Simulation summary

Compound & Symmetry & System & Method & Volume per atom [Å^3/atom] & expt. \\
\hline
Sn3S4Te2 & P3m1 & - & vdW-DF3-opt2 & 25.6 & - \\
Ti3Mn2Fe & No. 123 & (001) biaxial strain, ε = -3% & PET-OMat-S (machine-learned potential) & 12.7 & - \\
gold monoselenide & No. 12 & - & r2SCAN+rVV10 & 23.4 & volume = 23.02 Å³/atom (diffraction) \\
TaNb4 & No. 139 & - & DFT-r2SCAN & 18.0 & - \\
YTiIr2 & P4/mmm & - & DFT (LDA) & 16.4 & - \\
tungstenite (tungsten disulfide) & No. 194 & -4.5% axial strain in the [1-100] direction & DFT (LDA) & 16.6 & unstrained WS2 (P63/mmc): volume = 17.68 Å³/atom (diffraction) \\
Ta2HfAl9 & Fmmm & - & r2SCAN-L & 16.0 & - \\
Ti3InB4 & Pmmm & - & r2SCAN+SOC & 11.0 & - \\
chalcopyrite silver gallium sulfide & - & (110) biaxial strain, ε = +1.5% & DFT-PBEsol & 21.3 & unstrained AgGaS2 (I-42d): volume = 21.15 Å³/atom (diffraction) \\
In2AlBN4 & No. 82 & -1% axial strain in the [110] direction & DFT-PBEsol & 11.0 & - \\
CdHg3ZnS5 & No. 160 & - & r2SCAN50 & 24.0 & - \\
Ga3P2As & No. 119 & (001) biaxial strain, ε = -1% & DFT-PBEsol & 20.7 & - \\